Simulation summary

ZnSiO3 (Cm, No. 8) | SevenNet-l3i5+D3(BJ) (machine-learned potential) | enthalpy of formation -2.02 eV atom⁻¹; vs measured: ZnSiO3 (phase not stated): formation enthalpy = -1260 kJ/mol (298 K)
Lu4Y2O9 (R3) | PBEsol | enthalpy of formation -3.56 eV atom⁻¹
Mg3Ag2P2S (P4/mmm, No. 123) | AM05 | enthalpy of formation -0.49 eV atom⁻¹
CdZn3O4 (P-43m) | LDA | enthalpy of formation -1.58 eV atom⁻¹
Zr2TiVC4 (Pmmm, No. 47) | PBE | enthalpy of formation -0.66 eV atom⁻¹
ordered In0.125Ga0.375Al0.5N (Pm, No. 6) | LDA (remark: doubtful: it includes the strain energy of another functional's geometry) | enthalpy of formation -1.10 eV atom⁻¹
CaCu5-type LaCo5 (P6/mmm) | rev-vdW-DF2 (remark: doubtful: it includes the strain energy of another functional's geometry) | enthalpy of formation -0.02 eV atom⁻¹
HfSnS2Se2, 2D form | r2SCAN | enthalpy of formation -0.99 eV atom⁻¹
MgRuP2 (R3m, No. 160) | LDA (remark: doubtful: it includes the strain energy of another functional's geometry) | enthalpy of formation -0.06 eV atom⁻¹
WGeSi (I4mm) | PET-OMAD-S (machine-learned potential) | enthalpy of formation -0.22 eV atom⁻¹
YFe2B2 (I4/mmm, No. 139) | r2SCAN+rVV10 (remark: doubtful: it includes the strain energy of another functional's geometry) | enthalpy of formation -0.33 eV atom⁻¹
RuPt2Ni3Si6 (P4mm, No. 99) | SevenNet-l3i5 (machine-learned potential) (remark: doubtful: it relaxed to a cell whose proportions differ from the given one's by over 8%) | enthalpy of formation -0.46 eV atom⁻¹
Fe3O4 (I4_1md, No. 109) | PBEsol | enthalpy of formation -1.24 eV atom⁻¹; vs measured: Fe3O4 (cubic, Fd-3m): formation enthalpy = -1117 kJ/mol (293 K)
Cu2In (Amm2, No. 38) | PBE | enthalpy of formation 0.11 eV atom⁻¹; vs measured: Cu2In (η, P63/mmc): formation enthalpy = -24 kJ/mol
antifluorite Rb2S | rSCAN (remark: doubtful: it includes the strain energy of another functional's geometry) | enthalpy of formation -1.18 eV atom⁻¹; vs measured: formation enthalpy = -83.2 kcal/mol (298 K)
Gd2Ru5Ga9 (I4/mmm, No. 139) | PBE+U | enthalpy of formation -0.47 eV atom⁻¹
HfTi4CN4 (Imm2, No. 44) | PET-MAD-S 1.6 (machine-learned potential) | enthalpy of formation -1.81 eV atom⁻¹
ordered GeS0.25Se0.5Te0.25 (Pm, No. 6) | r2SCAN (remark: doubtful: it includes the strain energy of another functional's geometry) | enthalpy of formation -0.14 eV atom⁻¹
LaYAl2O6 (I-42m) | PBE (remark: doubtful: it includes the strain energy of another functional's geometry) | enthalpy of formation -3.23 eV atom⁻¹
VSnS4 (P-3m1, No. 164) | PBE+D3(BJ) | enthalpy of formation -0.65 eV atom⁻¹
Sc3B5N8 (P3m1, No. 156) | PET-OMat-S (machine-learned potential) (remark: doubtful: it includes the strain energy of another functional's geometry) | enthalpy of formation -0.45 eV atom⁻¹
ordered Ta0.5Nb0.5N (P3m1, No. 156) | WC (remark: doubtful: it includes the strain energy of another functional's geometry) | enthalpy of formation -1.10 eV atom⁻¹
Ge2Bi2Te5 (Cm, No. 8) | PBE | enthalpy of formation -0.11 eV atom⁻¹; vs measured: Ge2Bi2Te5 (P-3m1): formation enthalpy = -210 kJ/mol (powder, 298 K, EMF of concentration cells)
BeCd4Zn3S8 (Pm) | MACE-MPA-0+D3(BJ) (machine-learned potential) | enthalpy of formation -0.76 eV atom⁻¹